We ran DFT (PBEsol) on Ge_In in In1 S2 Y4 (P2₁/m) (1 in 4) and found that its substitution energy is -0.65 eV.
When the (1 0 1) Ta2 W3 surface (P4/mmm) (12.5 Å film) is calculated with optB88-vdW, the work function is 4.00 eV.
When the (0 1 0) Fe5 Sn1 surface (C2/m) (8.2 Å film) is calculated with HSE12s (remark: doubtful: it includes the strain energy of another functional's geometry), the surface energy is 1.19 J/m².
We ran r2SCAN meta-GGA on the (112̄0) Bi1 Pt2 Sn1 surface (P6̄m2) (8.5 Å film) and found that its mean distance to the nearest neighbour is 2.697 Å, its distance between the film's outermost nuclei is 6.801 Å and its shortest distance between two atoms is 2.643 Å.
We ran DFT (PBEsol) on V_Ni⁰ in F6 Ni1 Zr1 (R3̄) (32-atom cell) (remark: doubtful) and found that its net spin moment of the cell is 4 μB and its largest spin moment on one atom is 1.092 μB.
We ran r2SCAN meta-GGA on Cr_Ti⁰ in Ag1 Cr1 S4 Ti1 (P2/m) (28-atom cell) and found that its calculated widest gap near the Fermi level is 0.375 eV and its calculated gap between filled and empty levels is 0.000 eV.
We ran r2SCAN meta-GGA on Ga_Sn in a sheet of Hf1 Mo1 Se8 Sn2 (1 in 6) and found that its mean distance from the doped site to its 6 nearest neighbours is 2.642 Å.
When Ag1 Ca1 Si2 Zn1 (I4̄m2) is calculated with PBEsol+D3(BJ), the density of states within about 0.4 eV of the Fermi level is 0.202 states/eV per atom.
We ran HSE06 hybrid DFT on Ge_Si⁰ (site 3 of 3) in ordered Sn₀.₀₆₂₅Ge₀.₇₅Si₀.₁₈₇₅ (Pm) (32-atom cell) and found that its calculated widest gap near the Fermi level is 0.618 eV and its calculated gap between filled and empty levels is 0.618 eV.
Measurements on YPd2Sn (Fm-3m) find a volume of 18.96 Å³/atom (diffraction). We ran WC on full-Heusler YPd₂Sn and found that its volume is 18.9 Å³ per atom.
When the (10-10) surface of PdAuSb2 (P-3m1) (11.1 Å film) is calculated with MS-B86bl, the work function is 4.46 eV.
We ran SevenNet-l3i5 (machine-learned potential) on the (101̄0) Ir1 Ni2 Sb6 surface (P3̄1m) (11.5 Å film) and found that its surface energy is 0.81 J/m².